First-principles data

* AlP on Si at +1% strain, cation first: DFT (PBEsol) magnitude of ε_barrier 0.335 %
* cotunnite (PbCl2) in Pnma: r2SCAN+rVV10 cell volume per atom 26.1 Å^3/atom; vs observed: volume 25.91 Å³/atom (diffraction)
* NpAl2Si in P4/mmm, tetragonal: DFT (r2SCAN) theoretical bandgap energy 0.00 eV
* Zr2Al4C5 in R-3m, rhombohedral: DFT (r2SCAN) theoretical bandgap energy 0.00 eV
* CsBePSe4 in I-4, tetragonal, (130) surface: r2SCAN+rVV10 E_surf 0.24 J/m^2
* YIr2Si2 in I4/mmm, tetragonal: DFT (r2SCAN) ρ_calc 10.74 g/cm³, E_compound − E_competing phases -104 meV/atom, cohesion energy 6.71 eV/atom, DOS at E_F 0.35 per eV per atom
* CaThZr2Sb2 in Pmma, (001) surface: RPBE RPBE molecular adsorption energy of N2 -0.47 eV
* AlN in R-3, rhombohedral: DFT (r2SCAN) ΔH_f -1.41 eV/atom; vs observed: AlN (hexagonal, P63mc): formation enthalpy -75.6 kcal/mol (298 K)
* Cu3TaTeSe2S in Cm, monoclinic: r2SCAN+rVV10 ΔH_f -0.53 eV/atom
* EuScS2 in R-3m, rhombohedral: DFT (r2SCAN) ΔH_f -2.26 eV/atom
* InSbO4 in Cmmm: r2SCAN+rVV10 ρ_calc 6.81 g/cm³, E_compound − E_competing phases 25 meV/atom, cohesion energy 4.57 eV/atom; vs observed: InSbO4 (monoclinic): density 6.89 g/cm³
* AlIn3AsSb3 at −1% strain: DFT (PBEsol) formation energy with respect to the binary compounds 60.1 meV/atom
* Au(100)|NiO|NiO at +1.5% strain: VASP (PBE+U) WF 3.92 eV, ΔE_ord 40.9 meV, ideal work of adhesion 0.367 J/m^2
* SrLaNi4 in F-43m: r2SCAN+rVV10 cell volume per atom 16.1 Å^3/atom
* AcO in Fm-3m, cubic, (311) surface: DFT (PBE) WF 2.38 eV
* Th4CuAl7 in R-3m, rhombohedral: DFT (r2SCAN) cell volume per atom 21.2 Å^3/atom
* Na3AlO3 in C2/m, monoclinic: DFT (r2SCAN) ΔH_f -2.21 eV/atom
* Ba2Ir3PtSn4 in P4/nmm, tetragonal, (001) surface, another cut: DFT (PBE) E_surf 0.86 J/m^2
* Si: silicon with 1 B and 3 N added, and 3 Si removed, structure d3aa22: our DFT code (PBEsol) energy referenced to the starting point -0.23 eV
* ZrIr3Pt2Al2 in P4/mmm, (114) surface: DFT (r2SCAN) WF 5.04 eV
* Pr3ZnPO4 in P-3m1, trigonal: DFT (r2SCAN) (remark: 4f moments left out) magnetic moment per atom 0.00 Bohr magnetons per atom
* NH4Ge3O4(BO4) in P-1: DFT (r2SCAN) cell volume per atom 10.7 Å^3/atom
* K3ZnH5 in I4/mcm, tetragonal: DFT (r2SCAN) ρ_calc 2.01 g/cm³, E_compound − E_competing phases -1 meV/atom, cohesion energy 2.06 eV/atom
* Mg10Pd11Au2 in I4/mmm, tetragonal: DFT (r2SCAN) ΔH_f -0.64 eV/atom